Simulation summary

cubic KCdF3 [Pm-3m] | LDA | cell volume per atom: 16 Å^3/atom [experimental value: KCdF3 (Pnma): volume = 16.13 Å³/atom (diffraction)]
Cr1 Hf1 N2 [P4/mmm] | GGA-PBE (remark: doubtful: it includes the strain energy of another functional's geometry) | ΔE_f: -1.1 eV atom⁻¹
MgCo5O6 [Cm] | MACE-MPA-0 (machine-learned potential) | polycrystalline shear modulus in the Voigt-Reuss-Hill approximation: 52.55 GPa | aggregate Young's modulus Y (VRH): 141.6 GPa | Voigt-Reuss-Hill Poisson ratio ν_VRH: 0.347 | longitudinal sound speed in the polycrystalline material: 6.943 km/s | S-wave velocity of the polycrystalline material: 3.363 km/s | elastic Debye temperature θ_D: 486.7 K
Lu2InGaO6 [P-6m2] | r²SCAN | effective mass of electrons: 0.38 m_0
Sc2AlInN4 [Pmm2], -1.6% biaxial strain in the (001) plane | GGA-PBEsol (remark: doubtful) | effective mass of electrons: 0.54 m_0
ordered ZnS0.875Se0.125 [P3m1], 15 GPa | GGA-PBEsol | hole conductivity effective mass (directional harmonic mean): 0.422 m_0
Ba2 O1 Pb1 Sr1 [P4/mmm], +2.4% equibiaxial strain in (001) | PET-MAD-S 1.6 (machine-learned potential) | cell volume per atom: 32 Å^3/atom
gamma-GeTe [Pnma] | rev-vdW-DF2 | a: 12.01 Å | b: 4.226 Å | lattice constant c: 4.271 Å | crystallographic density D_x: 6.137 g/cm³ | ⟨d_NN⟩: 2.898 Å | shortest Ge–X distance (X in the first shell): 2.898 Å [experimental value: GeTe (R3m): density = 6.17 g/cm³ (single crystal, 298 K)]
Co9 Ta1 Ti1 W1 [P3m1] | EAM (force field) | polycrystalline shear modulus in the Voigt-Reuss-Hill approximation: 55.37 GPa | aggregate Young's modulus Y (VRH): 151.3 GPa | elastic constant C11: 302.9 GPa | elastic constant C12: 147.8 GPa | elastic constant C13: 116.8 GPa | elastic constant C33: 330.0 GPa
C2 Nb1 Sc1 [R-3m] | PET-OMat-S (machine-learned potential) (remark: without LO-TO splitting) | top zone-centre optical mode: 672 cm^-1
O8 W3 [Cmmm] | GGA-PBE | longest W–neighbour distance in the first coordination sphere: 2.138 Å
As1 I1 Mg2 [R3m], 2 GPa | HSE06@PBE | theoretical VBM–CBM gap: 1.6 eV
Al1 Cd1 F1 S2 [P4/mmm] | PET-MAD-S 1.6 (machine-learned potential) | bulk elastic modulus: 103 GPa
ordered Hf0.25Zr0.25Ti0.5O2 [C222], +1.6% strain along [001], no Poisson relaxation | GGA-PBEsol | theoretical VBM–CBM gap: 2.2 eV
Li3Fe3SbO8 [C2/m] | PBE+U | largest on-site spin moment: 4.290 Bohr magnetons
MgSc7 [P-6m2], +1.2% biaxial strain in the (0001) plane | GGA-PBEsol | theoretical VBM–CBM gap: 0.0 eV
H2 N1 Na1 [I-4] | GGA-PBEsol | crystallographic density D_x: 1.327 g/cm³ | ⟨d_NN⟩: 1.386 Å | a: 5.845 Å | lattice constant c: 11.43 Å | Na-site bond distance averaged over the first neighbor shell: 2.641 Å [experimental value: H2 N1 Na1 (orthorhombic, Fddd): density = 1.39 g/cm³]
Pt1 S1 Se1 [C2/m], +1.5% equibiaxial strain in (010) | optB88-vdW (remark: doubtful: the gap is so narrow that the bands may be crossed or inverted) | theoretical minimum direct band gap: 0.319 eV
Fe2CoPtNi4 [Pmmm], +1.5% shear strain between [100] and [010] | EAM (force field) | strain-induced change in total energy: 0.813 meV/atom | shear stress: 1.528 GPa
ordered Hf0.5Ti0.5O2 [I-4m2], +2% equibiaxial strain in (001) | GGA-PBEsol | direction-averaged optical dielectric constant: 5.470 | zero-frequency electronic refractive index (directional average): 2.339 | signed birefringence (n_ε − n_ω): -0.138 [experimental value: Hf0.5Ti0.5O2 (orthorhombic, Pbcn): refractive index = 2.2 (film, at 550 nm, annealed, XPS Hf:Ti 0.38:0.62)]
Fe [Fm-3m] | r²SCAN (remark: doubtful) | elastic constant C44: 266.8 GPa | Voigt-Reuss-Hill Poisson ratio ν_VRH: 0.258 | longitudinal sound speed in the polycrystalline material: 7.736 km/s | S-wave velocity of the polycrystalline material: 4.421 km/s | elastic Debye temperature θ_D: 680.5 K [experimental value: Fe (Im-3m): Poisson's ratio = 0.293 (293 K, soft), longitudinal speed of sound = 5.85 km/s (293 K, isotropic solid), transverse speed of sound = 3.23 km/s (polycrystal, 293 K); Fe (α, bcc, Im-3m): Debye temperature = 467 K]
ordered Hf0.25Zr0.75O2 [I-42m] | SevenNet-l3i5+D3(BJ) (machine-learned potential) (remark: without LO-TO splitting) | top zone-centre optical mode: 686 cm^-1
ordered BaHf0.5Zr0.5O3 [P4/mmm], under biaxial strain of -2.4% in the (110) plane, other dimensions fixed | GGA-PBEsol | strain-induced change in total energy: 23.26 meV/atom | average in-plane stress (tensile positive): -10.98 GPa
2H-GaSb, -1.2% uniaxial strain parallel to [11-20] | GGA-PBEsol | cell volume per atom: 28 Å^3/atom
SnSiGe2O8 [C2/m], C2/m order with 67% unlike pairs | LDA (remark: doubtful: it includes the strain energy of another functional's geometry) | ΔE vs. P-1 order: -11.68 meV/atom
ordered W0.5Mo0.5S1.25Se0.75 [P3m1], under biaxial strain of +3.6% in the (0001) plane, other dimensions fixed | PET-MAD-S 1.6+D3(BJ) (machine-learned potential) | strain-induced change in total energy: 38.36 meV/atom | average in-plane stress (tensile positive): 8.319 GPa
ordered Cd0.5Hg0.25Zn0.25Se [Cm], -2% equibiaxial strain in (001) | PET-OMat-S (machine-learned potential) | strain-induced change in total energy: 4.367 meV/atom | average in-plane stress (tensile positive): -1.246 GPa
Ge5Si3 [P3m1], +1.2% uniaxial strain along [1-100] | GFN1-xTB (tight binding) | cell volume per atom: 24 Å^3/atom
O4 Ta1 Y1 [I41md] | r²SCAN | hole conductivity effective mass (directional harmonic mean): 2.136 m_0
ordered Si2.5Ge0.5N4 [Pm] | PET-OMat-S (machine-learned potential) | ΔE_f: -1.0 eV atom⁻¹
Bi1 Fe2 La1 O6 [R32], 7.5 GPa | GGA-PBEsol | a: 5.387 Å | lattice constant c: 12.84 Å | crystallographic density D_x: 8.582 g/cm³ | ⟨d_NN⟩: 2.006 Å
Cs1 P2 S6 Tl1 [Imm2], +1.2% equibiaxial strain in (100) | PBE0@PBE | theoretical VBM–CBM gap: 3.5 eV